First-principles data

Sc5Ga3 (space group P63/mcm, hexagonal) was studied in vdW-DF3-opt2, where its volume equals 21 Å³/atom.
antifluorite diberyllium boride was studied in SCAN, where its isotropic shear modulus equals 117 GPa, its isotropic Young's modulus equals 278 GPa, its isotropic Poisson's ratio equals 0.191, its elastic constant C11 equals 268 GPa, its elastic constant C12 equals 91.6 GPa and its elastic constant C13 equals 91.6 GPa. When Be2B (Fm-3m) is measured, the shear modulus is 130 GPa (ceramic, contains BeO and BeB2 impurities, some porosity).
Within HSEsol, fcc calcium metal is found to have a lattice constant a of 5.542 Å. In the lab, it shows a = 5.56 Å (fcc, X-ray diffraction).
Mn2SiO4 (space group Pnma) was studied in PBE+D3 (remark: D3 may have made this false; in its own antiferromagnetic order), where its net magnetic moment equals 0.0 μB/atom.
Within r2SCAN-L, β-beryllium diiodide is found to have a volume of 35 Å³/atom. In experiments on BeI2 (I41/acd), the volume is 33.01 Å³/atom (diffraction).
AgGaTe2 (silver gallium ditelluride) (space group I-42d, tetragonal) was studied in r2SCAN+rVV10 (remark: without LO-TO splitting), where its highest zone-center phonon frequency equals 205 cm-1.
perovskite potassium tantalum oxide was studied in DFT-LDA, where its longitudinal speed of sound equals 7.42 km/s, its transverse speed of sound equals 4.32 km/s and its Debye temperature equals 610 K. When KTaO3 (Pm-3m) is measured, the Debye temperature is 594 K (cubic perovskite, from elastic constants, low-temperature limit).
MnGa4 (space group Im-3m, cubic) was studied in BLYP, where its formation energy equals -0.1 eV/atom.
C15 GdFe2 was studied in r2SCAN meta-GGA, where its lattice constant a equals 7.383 Å. Experiment gives it a = 7.36 Å (degassed in ultrahigh vacuum at about 950 C).
CsCl-type caesium auride was studied in BLYP, where its lattice constant a equals 4.558 Å. In experiments on it, a = 4.258 Å (293 K, diffraction).
Within HSE06 hybrid DFT, hcp Cd (space group P63/mmc) is found to have a lattice constant a of 3.015 Å and a lattice constant c of 5.636 Å. In the lab, it shows a = 2.979, c = 5.617 Å (hexagonal close-packed).
Within B3LYP, Ag2WO4 (silver tungsten oxide) (space group Pnn2, orthorhombic) (remark: the highest of several in any direction) is found to have a LO phonon at Γ of 904 cm⁻¹.
Within AM05, Bi3(TeO6)(BO3) (space group P63, hexagonal) is found to have a lattice constant a of 8.864 Å and a lattice constant c of 5.816 Å. In experiments on it, a = 8.751, c = 5.898 Å (293 K, diffraction).
Within DFT (PBEsol), AlVTe2O8 (space group P21/c) is found to have a lattice constant a of 7.844 Å, a lattice constant b of 4.829 Å, a lattice constant c of 17.529 Å and a cell angle β of 113.02 degrees. In experiments on it, a = 7.935 Å (298 K, X-ray diffraction, on the paper's own axes).
YAH (yttrium monoaluminate) was studied in HSEsol, where its calculated band gap equals 5.4 eV.
Within PBE+D3, HoFeO3 (holmium ferrite) (space group Pnma, orthorhombic) is found to have a static dielectric constant of 50.
brucite MDH (space group P-3m1, trigonal) was studied in PBE+D3, where its lattice constant a equals 3.159 Å and its lattice constant c equals 4.609 Å. Experiment gives it a = 3.147, c = 4.769 Å (brucite, 299 K, X-ray diffraction).
karrooite (magnesium dititanate) was studied in BEEF-vdW, with its ensemble's spread, where its formation energy equals -3.0 eV/atom. In the lab, it shows a formation enthalpy of -2508 kJ/mol (powder, 298 K, quoted from thermochemical tables).
ScCu2 (space group I4/mmm, tetragonal) was studied in rev-vdW-DF2, where its lattice constant a equals 3.291 Å and its lattice constant c equals 8.277 Å.
antifluorite dirubidium sulfide (space group Fm-3m, cubic) was studied in revPBE, where its lattice constant a equals 7.981 Å. As measured, it has a = 7.65 Å (antifluorite).
Within rVV10, rock-salt VN (space group Fm-3m) is found to have a formation energy of -1.0 eV/atom. Measurements on VN (Fm-3m) find a formation enthalpy of -217.2 kJ/mol, or -1.126 eV/atom (298 K).
Within OFR2, ZrSe3 (zirconium triselenide) (space group P21/m, monoclinic) is found to have a volume of 24 Å³/atom. Measurements on it find a volume of 23.89 Å³/atom (diffraction).
D022 TiAl3 (space group I4/mmm) was studied in OFR2, where its lattice constant a equals 3.814 Å and its lattice constant c equals 8.533 Å. In the lab, it shows a = 3.848 Å (tetragonal).
EuF2 (space group Fm-3m) was studied in HSE06+D3, where its spin moment of Eu equals 6.81 μB.